At the HISS level, cubic V3Hg (Pm-3n) (remark: doubtful; without LO-TO splitting) shows a top optical phonon of 298 cm⁻¹.
At the MACE-MPA-0 (machine-learned potential) level, Ga4P3As (R-3m) shows a lowest optical phonon at the zone centre (negative if imaginary) of 64.30 cm⁻¹.
At the DFT-LDA level, wurtzite magnesium selenide (P63mc) (+1.5% uniaxial strain along [11-20]) shows a volume of 25.4 Å³ per atom.
According to HSEsol, tetragonal strontium orthogermanate (I4/mmm) (+1% biaxial strain in the (001) plane) has a calculated band gap of 4.34 eV.
At the MACE-MPA-0 (machine-learned potential) level, orthorhombic Co10SiGe (Imm2) shows a shear modulus (Hill average) of 73.25 GPa, a Young's modulus (Hill average) of 195.4 GPa, a highest zone-centre vibration of the computed cell of 280.9 cm⁻¹, an energy of mixing from Co5Si and Co5Ge in the P-62m structure of 0.921 meV/atom, a Poisson's ratio (Hill average) of 0.334 and a longitudinal speed of sound in a polycrystal of 5.808 km/s.
According to MACE-MPA-0 (machine-learned potential), orthorhombic Nb3VCN2 (Immm) has a bulk modulus of 269 GPa.
At the r²SCAN level, orthorhombic KNbS3 (Amm2) (remark: doubtful: it relaxed to a cell whose proportions differ from the given one's by over 8%) shows an energy of formation of -1.21 eV per atom.
According to HSE, SrSiO3 (Pm-3m) has a volume of 9.7 Å³ per atom. As measured, SrSiO3 (C2/c) has a volume of 14.87 Å³/atom (293 K, diffraction).
At the r²SCAN level, monoclinic barium metaniobate (C2/m) shows a mean electron mass of 1.10 electron masses.
At the GGA-PBEsol level, SrMgAl4 (P6/mmm) shows a lowest optical phonon at the zone centre (negative if imaginary) of 103.2 cm⁻¹, a resistivity from phonons at 300 K (in the basal plane) of 12.99 μΩ cm, a resistivity from phonons at 300 K (along c) of 36.01 μΩ cm, an electron-phonon coupling constant λ of 0.674 and an electrons' mean free path at 300 K of 6.853 nm.
According to r²SCAN, ecandrewsite (zinc metatitanate) has a density of 5.199 g/cm³, a mean distance to the nearest neighbour of 1.900 Å, a lattice constant a of 5.071 Å, a lattice constant c of 13.87 Å and a mean distance from the Ti site to its 6 nearest neighbours of 1.979 Å. Measurements on it find a density of 5.12 g/cm³ (298 K) and a = 5.079, c = 13.927 Å (ilmenite).
According to rSCAN, CrB-type YGe (Cmcm) (-0.8% biaxial strain in the (001) plane) has a volume of 22.4 Å³ per atom.
At the GGA-PBEsol level, zinc-blende indium mononitride (-1.6% biaxial strain in the (001) plane) (remark: without LO-TO splitting) shows a top optical phonon of 471 cm⁻¹. In experiments on InN (F-43m), the highest zone-centre phonon is 457 cm⁻¹ (film, Raman scattering).
According to DFT-LDA, orthorhombic In3Al2As2P3 (Imm2) has a volume of 23.8 Å³ per atom.
At the r²SCAN level, orthorhombic InAlAsSb (P2221) shows a lowest optical phonon at the zone centre (negative if imaginary) of 47.56 cm⁻¹.
At the HSE level, monoclinic MoW3C4 (Cm) shows an energy of formation of 0.38 eV per atom.
According to HSE, tetragonal PtZn2Au (P4/mmm) has a volume of 15.1 Å³ per atom.
According to r²SCAN, OsGa3 (P42/mnm) (-2.4% biaxial strain in the (001) plane) has a calculated band gap of 0.83 eV.
At the GGA-PBEsol level, rhombohedral CoZnSn2O6 (R3) shows a density of 6.714 g/cm³, a mean distance to the nearest neighbour of 2.030 Å, a lattice constant a of 5.301 Å, a lattice constant c of 13.95 Å and a mean distance from the Co site to its 6 nearest neighbours of 2.111 Å.
According to DFT-LDA, hexagonal SnGe (P-6m2) (-2% uniaxial strain along [0001]) has a density of states within about 0.2 eV of the Fermi level of 0.053 states/eV per atom, an energy relative to the unstrained cell of 4.203 meV/atom and a uniaxial stress, positive in tension of -2.410 GPa.
At the r²SCAN+D3(BJ) level, InGa2TeSSe (Cm) shows a density of 4.934 g/cm³, a mean distance to the nearest neighbour of 2.469 Å, a lattice constant a of 17.16 Å, a lattice constant b of 3.906 Å, a lattice constant c of 10.36 Å and a β of the conventional cell of 107.1 °.
According to MS2, cubic PdCu2 (Fd-3m) has a density of states within about 0.2 eV of the Fermi level of 0.337 states/eV per atom.
At the OFR2 level, monoclinic GaAlSSe2 (Cc) (-4.5% biaxial strain in the (001) plane) shows a calculated band gap of 2.18 eV.
At the HSE level, cubic ScRhNiGa (F-43m) (remark: without LO-TO splitting) shows a top optical phonon of 266 cm⁻¹.